Be2C3Hf2 (R-3m) by r2SCAN meta-GGA => volume per atom 10 Å^3/atom
ordered AgIn0.5Al0.5Te2 (I-4) by r2SCAN+rVV10 => volume per atom 32 Å^3/atom
Ba2O6TaZn (Fm-3m) by r2SCAN+rVV10 => volume per atom 13 Å^3/atom
TiSi2C3 (R3m) by HSE06 hybrid DFT => volume per atom 10 Å^3/atom
BBeGaO4 (I-4) by r2SCAN meta-GGA => volume per atom 9 Å^3/atom
BaBi2Cu2 (I4/mmm) by r2SCAN+rVV10 => volume per atom 26 Å^3/atom
HgTi2O5 (P-1) by r2SCANh => volume per atom 19 Å^3/atom
C8LuMo4Sc3 (P-3m1) by r2SCAN meta-GGA => volume per atom 11 Å^3/atom
Cs2W3Mo3Te3Se3 (P-6) by r2SCAN+rVV10 => volume per atom 28 Å^3/atom
HfVO3 (Cmcm) by r2SCAN+U => volume per atom 11 Å^3/atom
MgBeNH (R-3m) by rev-vdW-DF2 => volume per atom 9 Å^3/atom
CaNd3Sc4Te8 (P2/m), no spin by r2SCAN meta-GGA => volume per atom 29 Å^3/atom
AlCuLi2 (F-43m) by r2SCAN meta-GGA => volume per atom 14 Å^3/atom
CdHf3N16Sc8Zr4 (R3m) by r2SCAN meta-GGA => volume per atom 12 Å^3/atom
Mn2NiO6Pb (R-3) by r2SCANh => volume per atom 13 Å^3/atom
zinc-blende ZnSe (F-43m) by r2SCAN meta-GGA => volume per atom 23 Å^3/atom [experiment: volume 22.55 Å³/atom (diffraction)]
K4MgP14 (C2/c) by r2SCAN meta-GGA => volume per atom 27 Å^3/atom
CoLa3O (Pnma) by r2SCAN meta-GGA => volume per atom 23 Å^3/atom
S2Tm3 (R-3m) by r2SCAN meta-GGA => volume per atom 23 Å^3/atom
BiPdPr4Te3 (R3m) by r2SCAN+rVV10 => volume per atom 31 Å^3/atom
CuS2Sb (C2/c) by r2SCAN+rVV10 => volume per atom 21 Å^3/atom [experiment: CuS2Sb (Pnma): volume 20.69 Å³/atom (diffraction)]
C3P4Sc8 (R-3m) by r2SCAN meta-GGA => volume per atom 17 Å^3/atom
O8Tc3 (P4/mmm) by r2SCAN meta-GGA => volume per atom 15 Å^3/atom
Hf3Ti2B8Sb (P-6m2) by r2SCAN meta-GGA => volume per atom 11 Å^3/atom